Hf6BP2 in P-62m by DFT-r2SCAN → calculated band gap Eg 0.00 eV
tetragonal lead zirconate in I4/mcm, no. 140 by DFT-HSE06 → calculated band gap Eg 3.12 eV
orthorhombic Gd2TeO6 in P2_12_12_1, no. 19 by DFT-HSE06 → calculated band gap Eg 5.10 eV
tetragonal Rb4RhTeCl12 in P4/mmm, no. 123 by r2SCAN+rVV10 → calculated band gap Eg 0.00 eV
Sc3Co7Ni2 in R-3m by DFT-r2SCAN → calculated band gap Eg 0.00 eV
rhombohedral BaMnF6 in R-3, no. 148 by DFT-HSE06 → calculated band gap Eg 5.54 eV
orthorhombic NaCd2CrF8 in Cmmm, no. 65 by DFT-HSE06 → calculated band gap Eg 5.14 eV
tetragonal Nb2Ga3 in P4/m, no. 83 by DFT-r2SCAN → calculated band gap Eg 0.00 eV
K2BaBiH in P4/mmm by DFT-HSE06 → calculated band gap Eg 1.00 eV
rhombohedral Rb3Ag3MgCl8 in R-3m, no. 166 by DFT-HSE06 → calculated band gap Eg 4.32 eV
rhombohedral gallium phosphate in R-3, no. 148 by DFT-HSE06 → calculated band gap Eg 6.77 eV; vs measured: GaPO4 (P3121): band gap 7.1 eV
hexagonal AgAuCr2Se4 in P-6m2, no. 187 by DFT-HSE06 → calculated band gap Eg 1.24 eV
Rh7Ge in Fm-3m by DFT-r2SCAN → calculated band gap Eg 0.00 eV
rhombohedral InAsO3 in R3m, no. 160 by DFT-HSE06 → calculated band gap Eg 4.29 eV
CaPd9Sn2 in P4/mmm by DFT-r2SCAN → calculated band gap Eg 0.00 eV
AcRhRuO6 in P312 by DFT-r2SCAN → calculated band gap Eg 0.00 eV
orthorhombic SrCuS2 in Cmcm, no. 63 by DFT-HSE06 → calculated band gap Eg 0.00 eV
monoclinic TmSc2In3Se6 in C2/m, no. 12 by DFT-HSE06 (remark: 4f levels left out) → calculated band gap Eg 0.66 eV
tetragonal La2SbN in P4/nmm, no. 129 by DFT-HSE06 → calculated band gap Eg 0.13 eV
monoclinic K2Cr2SnO6 in C2/m, no. 12 by r2SCAN+U → calculated band gap Eg 3.53 eV
monoclinic C5H6O6U in P2_1/c, no. 14 by r2SCAN+rVV10 → calculated band gap Eg 2.90 eV
rhombohedral AlRuF6 in R-3, no. 148 by DFT-HSE06 → calculated band gap Eg 2.83 eV
CuHgSeBr in Pmma by DFT-HSE06 → calculated band gap Eg 1.82 eV
tetragonal Mg30ZnNiO32 in P4/mmm, no. 123 by DFT-HSE06 → calculated band gap Eg 5.67 eV